DFT results

| Formula | Symmetry | Case | measured | Functional | Remark | Result |
|---|---|---|---|---|---|---|
| (001)-oriented Ruddlesden-Popper barium orthoplumbate surface | I4/mmm, No. 139 | t_film = 20.1 Å | - | GGA-PBEsol | doubtful: it includes the strain energy of another functional's geometry | γ_surf 0.62 J/m^2 |
| ordered Sn0.75Ge0.25S2 | P2/m, No. 10 | sheet, 1-layer | - | PBE0@PBE | - | E_vac − E_CBM 4.84 eV |
| In2GaAlAs4 | R3m | neutral As vacancy (next to 1 Ga and 3 In), 32-atom cell | - | r²SCAN | - | avg. 1NN radial relaxation around the defect (+ outward, − inward) -0.167 Å; maximum host-atom displacement Δr_max 0.370 Å |
| ZrHf2Si3N8 | P1, No. 1 | neutral N-site vacancy (V_N) (site 1 of 8), 28-atom simulation cell, with respect to the elemental phases | - | GGA-PBEsol | - | defect formation enthalpy ΔH_f 3.83 eV |
| WSSe | P-3m1, No. 164 | sheet, 1-layer | - | rev-vdW-DF2 | - | hole eff. mass (directional harmonic avg.) 0.475 m0 |
| (110)-oriented zinc blende gallium bismide surface | - | t_film = 9.0 Å | - | GGA-PBEsol | - | ionization potential (IP) 4.09 eV |
| Sn4ZnMgO10 | Amm2, No. 38 | substitutional In on the Sn site (In_Sn) (site 1 of 2), 1 in every 12 substituted | - | GGA-PBE | doubtful | substitution energy 1.88 eV |
| ruthenium diboride | Pmmn, No. 59 | substitutional Pd on the Ru site (Pd_Ru), 1 in every 16 substituted | - | GGA-PBEsol | - | a-axis length 2.855 Å; lattice constant b 4.632 Å; lattice constant c 4.028 Å; doped-site bond distance d_avg, averaged over the 8 nearest neighbours 2.224 Å; atomic volume change ΔΩ/Ω_0 0.457 % |
| (11-20)-oriented BiNaTe2 surface | R-3m, No. 166 | t_film = 6.8 Å | - | HSE06@PBE | - | theoretical minimum direct energy gap 0.930 eV |
| ordered InSe0.25S0.75 | Pm, No. 6 | - | - | PET-MAD-S 1.6+D3(BJ) (machine-learned potential) | - | cell volume per atom 24.5 Å³/atom |
| BCT-zinc monoxide | - | neutral native O interstitial (O_i), biaxially strained by +3% in the (001) plane, supercell of 32 atoms, oxygen-rich | - | GGA-PBEsol | - | defect formation enthalpy ΔH_f 1.17 eV |
| Be4CdS3Se2 | Cm, No. 8 | - | - | r²SCAN | - | a-axis length 6.312 Å; lattice constant b 3.644 Å; lattice constant c 15.42 Å |
| 1T-stannic sulfide | - | sheet, 2 ML | - | PBEsol+D3(BJ) | - | cleavage energy 0.52 J/m^2 |
| CdSbSe3 | C2/m | sheet, 2 layers | - | PBE0@PBE | doubtful: the cells may differ in a second way, such as a distortion that only some of them made, so their differences needn't come from the stated change | theoretical bandgap 1.50 eV |
| (110)-oriented α-aluminium surface | - | t_film = 9.9 Å | Al (fcc, Fm-3m): mean surface energy 1.169 J/m² (polycrystal, ultrasonic measurement) | r²SCAN | doubtful: it includes the strain energy of another functional's geometry | γ_surf 1.14 J/m^2 |
| Sc2TiSiO7 | Cm | (010) surface, 8.7 Å film | - | HSE03 | - | E_vac − E_CBM 1.87 eV |
| In3AlP4 | Pmm2 | - | In3AlP4 (alloy, P63mc): band gap 2.05 eV (nanostructure, 300 K, cathodoluminescence) | HSE | - | theoretical bandgap 1.64 eV |
| ordered MoS0.5Se1.5 | P3m1, No. 156 | substitutional As on the Se site (As_Se) (site 2 of 3), 1 in every 12 substituted | - | PBE+D3(BJ) | - | a-axis length 3.251 Å; lattice constant c 12.37 Å; doped-site bond distance d_avg, averaged over the 3 nearest neighbours 2.521 Å; atomic volume change ΔΩ/Ω_0 -1.078 % |
| (001)-oriented FeB-type titanium monoboride surface | - | t_film = 9.1 Å | - | GGA-PBEsol | - | WF 3.72 eV |
| 4H-Ge | P63/mmc | - | Ge (Fd-3m): volume 22.63 Å³/atom (diffraction) | GGA-PBE | - | cell volume per atom 23.9 Å³/atom |
| (100)-oriented WGeSi surface | I4mm, No. 107 | t_film = 4.9 Å | - | r²SCAN | - | mean nearest-neighbour distance 2.503 Å; separation of the film's two opposite outermost atomic planes 3.562 Å; separation of the closest pair of atoms 2.413 Å |
| Al3GaSc2N6 | Cm, No. 8 | neutral N-site vacancy (V_N) (next to 1 Al, 1 Ga and 2 Sc), 36-atom simulation cell, with respect to the elemental phases | - | SevenNet-0+D3(BJ) (machine-learned potential) | - | defect formation enthalpy ΔH_f 4.23 eV |
| GeSi11 | Cm, No. 8 | neutral Si-site vacancy (V_Si) (site 9 of 11), 36 atoms per supercell | - | r²SCAN | - | avg. 1NN radial relaxation around the defect (+ outward, − inward) -0.104 Å; maximum host-atom displacement Δr_max 0.228 Å |
| cristobalite silicon(IV) oxide | P4_12_12, No. 92 | - | SiO2 (phase not stated): band gap 9.0 eV (indirect) | HSEsol | - | theoretical bandgap 7.56 eV |